First-principles data

evGW0@r²SCAN predicts that monoclinic TeSe₂ (C2/m) has a theoretical smallest direct gap of 1.106 eV.

HSE06 hybrid DFT predicts that mercury incorporated on the copper sublattice in a sheet of CuC₄N₂H₄Cl₂ (1 out of 4) (remark: doubtful: two programs disagree under PBEsol) has a net spin moment of the cell of 3 μB and a largest spin moment on one atom of 0.701 μB.

MVS gives orthorhombic SrYCuSeTe₂ (Cmcm) a hole mass (harmonic mean over directions) of 0.486 m_e.

DFT (PBEsol) predicts that neutral gold on the zinc site (site 1 of 3) in tetragonal barium gold zinc germanide Ba₂Au₃Zn₄Ge (P4̄m2) (30 atoms per supercell, pure elements as reference) has a formation energy of -0.06 eV.

r²SCAN+rVV10+SOC predicts that trigonal Sr-La-Ir-Ga compound SrLaIr₂Ga₂(112̄0) surface (P3̄m1) (6.4 Å thick film) has a density of states within about 0.2 eV of the Fermi level of 0.604 states/eV per atom.

In experiments on Cs2TeBr6 (Fm-3m), the volume is 35.71 Å³/atom (diffraction). SevenNet-0 (machine-learned potential) gives vacancy-ordered double perovskite Cs₂TeBr₆ a volume of 40.1 Å³/atom.

MACE-MPA-0 (machine-learned potential) gives tetragonal Ru-Ir-Cu-Al compound RuIrCuAl(110) surface (P4mm) (10.1 Å thick film) a surface energy of 1.97 J/m2.

DFT-LDA predicts that tetragonal Ti-Zn compound TiZn(101) surface (P4/mmm) (18.0 Å thick film) has a theoretical band gap of 0.00 eV.

r2SCAN meta-GGA gives zinc incorporated on the gallium sublattice (13-fold site) in rhombohedral Y-Ru-Co-Ga compound YRuCo₂Ga₄ (R3̄m) (1 out of 16) a substitution energy of 0.60 eV.

DFT (PBEsol) gives neutral zinc on the cadmium site (site 2 of 2) in orthorhombic cadmium zinc sulfide Cd₂ZnS₃ (Pmn2₁) (24 atoms per supercell, pure elements as reference) a formation energy of -0.27 eV.

HSEsol predicts that L12 Pt₃Ag(311) surface (3.6 Å thick film) (remark: doubtful) has a density of states within about 0.2 eV of the Fermi level of 0.570 states/eV per atom.

DFT (PBEsol) gives hexagonal Sr-Ti-Sn compound SrTiSn₃(112̄0) surface (P6₃/mmc) (10.4 Å thick film) a surface energy of 1.02 J/m2.

r²SCAN+rVV10 gives orthorhombic ScB₂C (Pmma) a density of states within about 0.4 eV of the Fermi level of 0.244 states/eV per atom.

SevenNet-l3i5 (machine-learned potential) gives CaLaAsSe (R3m) a shear modulus (Hill average) of 25.90 GPa, a Young's modulus (Hill average) of 66.32 GPa, an elastic constant C11 of 86.69 GPa, an elastic constant C12 of 33.17 GPa, an elastic constant C13 of 35.72 GPa and an elastic constant C33 of 71.27 GPa.

r²SCAN+SOC gives phosphorus incorporated on the sulfur sublattice in rhombohedral Y₄SeS₂ (R3̄m) (1 out of 8) a substitution energy of 0.63 eV.

r2SCAN meta-GGA gives tetragonal Mg-Sc-Al compound Mg₄Sc₅Al (P4/mmm) a volume of 22.4 Å³/atom.

DFT (PBEsol) gives orthorhombic ruthenium carbide RuC₂ (Pmmn) an elastic Debye temperature of 593.1 K.

As measured, PbI2 (P63mc) has an optical gap of 2.58 eV (nanostructure, 3 layers, 3 nm, 4 K, exciton photoluminescence peak wavelength). HSE06@PBE predicts that an isolated sheet of 4H-PbI₂ (P6₃mc) (4 ML) has a theoretical smallest direct gap of 2.949 eV.

DFT (PBEsol) gives cubic Ba-Pd-Sn compound BaPdSn(001) surface (P2₁3) (10.6 Å thick film) a work function of 3.33 eV.

r2SCAN meta-GGA predicts that orthorhombic Y-Zn-Al compound Y₃Zn₂Al₃(110) surface (Cmcm) (8.1 Å thick film) has a work function of 3.28 eV.

r2SCAN meta-GGA predicts that monoclinic Sn₂SiGe₂(010) surface (C2/m) (7.6 Å thick film) has a work function of 4.43 eV.

r²SCAN+SOC gives neutral aluminum on the rhodium site (site 3 of 5) in tetragonal Rh-Cu-Al compound Rh₁₄CuAl (P4/mmm) (32-atom simulation cell) a density of states within about 0.4 eV of the Fermi level of 1.178 states/eV per atom.

DFT (PBEsol) predicts that orthorhombic In₂Ga₂SeS₃ (Fmm2) has a volume of 22.9 Å³/atom.

B1WC gives Zn2Hg3SeTe4 (C2) (remark: doubtful: it includes the strain energy of another functional's geometry) an energy of mixing from Zn5SeTe4 and Hg5SeTe4 in the I-4 structure of 4.095 meV/atom.

HSE06 hybrid DFT predicts that L12 CrPt₃(311) surface (5.8 Å thick film) (remark: doubtful: it includes the strain energy of another functional's geometry) has a surface energy of 1.97 J/m2.

mBEEF predicts that a neutral rhodium-site vacancy in tetragonal strontium rhodium iridium germanide SrRhIrGe₂ (I4̄m2) (25-atom simulation cell) has a density of states within about 0.4 eV of the Fermi level of 0.320 states/eV per atom.

HSE06 hybrid DFT gives orthorhombic magnesium mercury telluride MgHg₂Te₃(100) surface (Cmc2₁) (13.7 Å thick film) a theoretical band gap of 1.80 eV.

rMGGAC predicts that tetragonal lanthanum nickel germanide LaNiGe₃(100) surface (I4mm) (8.7 Å thick film) (remark: doubtful) has a density of states within about 0.2 eV of the Fermi level of 0.256 states/eV per atom.

DFT (PBEsol) predicts that phosphorus incorporated on the sulfur sublattice (site 1 of 2) in rhombohedral HgZn₅S₄Te₂ (R3) (1 out of 8) has a substitution energy of 1.76 eV.

HSE06 hybrid DFT predicts that orthorhombic cadmium mercury zinc sulfide Cd₂Hg₂ZnS₅ (F222) has a theoretical widest gap near the Fermi level of 1.474 eV and a theoretical gap between filled and empty levels of 1.474 eV.

DFT-LDA gives aluminum incorporated on the platinum sublattice (next to 5 Ag and 3 Pt) in orthorhombic Sr-Pt-Ag compound Sr₂Pt₅Ag₅ (Pmmm) (1 out of 10) a density of states within about 0.4 eV of the Fermi level of 0.368 states/eV per atom.

SOGGA predicts that MnP-type PdGe(110) surface (6.1 Å thick film) (remark: doubtful: it includes the strain energy of another functional's geometry) has a surface energy of 1.46 J/m2.